Computed values

## trigonal bismuth oxysulphide (Bi2O2S) (#164)
a learned potential, harmonic, on a structure that the potential relaxed and DFT didn't results
lowest optical phonon at Γ (negative if imaginary) by a learned potential: 57 cm⁻¹
highest phonon at Γ without the LO shift by a learned potential: 385 cm⁻¹
lowest phonon among the waves that double the cell (negative if imaginary) by a learned potential: 28 cm⁻¹
most imaginary phonon (negative, or 0 if there is none) by a learned potential: -129 cm⁻¹
top of the phonon spectrum by a learned potential: 477 cm⁻¹

## trigonal antimony(III) iodide
r²SCAN+D4 results
volume: 42 Å³/atom
experiment: volume 42.20 Å³/atom (diffraction)

## tetragonal zinc(II) chloride (ZnCl2) (#137)
r²SCAN+D4 results
energy of formation: -1.4 eV/atom
experiment: ZnCl2 (Pna21): formation enthalpy -415.1 kJ/mol (at 298 K)

## trigonal Zr4BSe3 (#164)
DFT (r2SCAN) results
volume: 19 Å³/atom

## SiPCl (Pmn21)
r²SCAN+D4 results
density: 2.29 g/cm³

## orthorhombic LaGeH (#63)
DFT (r2SCAN) results
theoretical band gap: 0.0 eV

## CsYMo2O8 (P2/c)
hybrid DFT (HSE06) results
theoretical band gap: 5.2 eV

## BaTiO3 (I-43m)
DFT (r2SCAN) results
net moment: 0.0 μB/atom

## monoclinic Ge4As3P5 (#8)
r²SCAN+rVV10 results
volume: 23 Å³/atom

## cubic LiMgPtAl (#216)
DFT (PBEsol) results
logarithmic mean energy of the phonons that couple: 17.2 meV
product of λ and the phonons' mean square energy: 207 meV²

## orthorhombic Na2SnSe3 (#36)
DD-RSH-CAM with spin-orbit coupling results
theoretical band gap: 3.1 eV

## TcRh2 (P-6m2)
phonons alone in PBEsol, at 300 K results
mean free path of electrons at 300 K: 6.5 nm

## double perovskite Ba2ScTaO6
DFT (r2SCAN) results
volume: 14 Å³/atom

## rhombohedral Rb2(N3)Br (#166)
DFT (r2SCAN) results
volume: 30 Å³/atom

## orthorhombic ZnICl (#33), temperature: 300
Boltzmann equation in r²SCAN results
mean lattice thermal conductivity in r2SCAN at 300 K: 0.75 W/(m K)

## Ca2VN3 (C2/c)
DFT (r2SCAN) results
volume: 14 Å³/atom
experiment: volume 14.09 Å³/atom (293 K, diffraction)

## triclinic Tl2V4O10(TeO3) (#1)
DFT (r2SCAN) results
net moment: 0.0 μB/atom

## Sr2GaTaO6 (I4/m)
DFT (r2SCAN) results
density: 7.07 g/cm³
energy above competing phases: -35 meV/atom
cohesive energy: 6.19 eV/atom

## Cs3Ga3As4O12 (P-43m)
r²SCAN+rVV10 results
density: 3.72 g/cm³
energy above competing phases: 15 meV/atom
cohesive energy: 4.43 eV/atom

## hexagonal ScBeC (#187)
phonons alone in r²SCAN, at 300 K results
mean free path of electrons at 300 K in r2SCAN: 8.0 nm

## orthorhombic DySbOSe2 (#31)
DFT (r2SCAN) results
volume: 23 Å³/atom

## K2Lu3Zn6Ge4 (P-3m1)
DFT (PBEsol) results
energy of formation: -0.4 eV/atom

## YCr2H6 (Pmma)
DFT (PBEsol) results
energy of formation: -0.3 eV/atom

## orthorhombic Ga2SnO4 (#40)
DFT (r2SCAN) results
energy of formation: -1.8 eV/atom

## tetragonal IrPtBeB2 (#129)
DFT (r2SCAN) results
energy of formation: -0.3 eV/atom

## HfGaAlSi (I-4m2)
DFT (r2SCAN) results
volume: 16 Å³/atom

## rhombohedral KGeF3 (#161)
DFT (PBEsol) results
density: 3.01 g/cm³

## tetragonal Y8Ru4N3 (#99)
r²SCAN+rVV10 results
density: 6.86 g/cm³
energy above competing phases: 66 meV/atom
cohesive energy: 6.00 eV/atom
states at Fermi level: 0.48 per eV per atom

## Hg3PoF6 (P1)
hybrid DFT (HSE06) results
theoretical band gap: 2.9 eV

## WTcRh2 (P4/mmm)
DFT (r2SCAN) results
energy of formation: -0.2 eV/atom

## trigonal SnGe2O6 (#149)
a calculation of effective masses (r²SCAN on HSE06's structure, without spin-orbit coupling) results
mean hole mass: 1.37 mₑ
density-of-states mass of the electrons: 0.20 mₑ
electron mass in the lightest direction: 0.19 mₑ
electron mass in the heaviest direction: 0.20 mₑ
electrons' distance to the next band at their edge: 5.00 eV
density-of-states mass of the holes: 3.16 mₑ

## orthorhombic H4BN (#38)
r²SCAN+rVV10 results
density: 1.00 g/cm³
energy above competing phases: 61 meV/atom
cohesive energy: 3.82 eV/atom
experiment: H4BN (orthorhombic): density 0.96 g/cm³ (298 K)